Simulation summary

With GGA-PBEsol, we obtain for MgGeN2 [P2_1/c] (under biaxial strain of +1% in the (010) plane) a first-shell N bond distance (max.) of 2.140 Å and a lattice strain Δd/d_0 of the (010) planes of -1.023 %.
Calculations on LiBSe2 [P3m1] ((0001)-plane biaxial strain: +3%, cell clamped out of plane) with r2SCAN0 yield a calculated energy band gap of 1.42 eV.
With r²SCAN, we obtain for Nb [Im-3m] a volume per atom of 18.0 Å^3/atom. When it is measured, the volume is 17.98 Å³/atom (diffraction).
Calculations on ScTi3N [Pm-3m] (1.5 GPa) with GGA-PBE yield a N(E) within ~0.2 eV of E_F of 1.124 states/eV per atom.
Calculations on AuCs2AsBr6 [Fm-3m] (using the Cs2AuAsCl6 cell parameters) with GGA-PBEsol yield a N(E) within ~0.2 eV of E_F of 0.115 states/eV per atom.
Calculations on InSbSeTe2 [R3m] with DFT-LDA yield a ΔH_f of -0.26 eV/atom.
With GGA-PBE, we obtain for FePtNi6 [P4/mmm] (+0.75% uniaxial strain along [001]) a unit cell dimension a of 3.596 Å, a c of 7.228 Å, a D_calc of 10.71 g/cm³, a mean nearest-neighbour distance of 2.507 Å, a minimum first-shell coordination distance d_min of Fe of 2.495 Å and a first-shell Fe bond distance (max.) of 2.543 Å.
Calculations on Al4Sb3P [P-43m] with PET-OMAD-S (machine-learned potential) (remark: without LO-TO splitting) yield a highest Γ-point phonon frequency of 362 cm⁻¹.
With PW91, we obtain for CoRu [R-3m] (remark: not the ground state; doubtful: it includes the strain energy of another functional's geometry) a relative energy vs. the Cmmm polymorph of -193.7 meV atom⁻¹.
Calculations on Ti2ZrPb3O9 [P4mm] with GGA-PBE yield an electron band mass of 0.99 m0.
Calculations on Ga2AlC2 [I4/mmm] with GGA-PBE yield a N(E) within ~0.2 eV of E_F of 0.338 states/eV per atom.
Calculations on NaLiCr2F8 [Immm] (+1.6% biaxial strain in the (100) plane) with MACE-MPA-0 (machine-learned potential) yield a volume per atom of 13.2 Å^3/atom.
With GGA-PBEsol, we obtain for Cu2CsI3 [Cmcm] a ΔH_f of -0.77 eV/atom.
Calculations on Ti2SrBaO6 [Amm2] (+0.75% [001] uniaxial strain) with GGA-PBE yield a volume per atom of 13.0 Å^3/atom.
Calculations on MoW3S4Se4 [Cm] with GFN1-xTB (tight binding) yield a volume per atom of 18.0 Å^3/atom.
With AM05, we obtain for Al4NiRu [R-3m] (under biaxial strain of +3% in the (10-10) plane) a N(E) within ~0.2 eV of E_F of 0.542 states/eV per atom.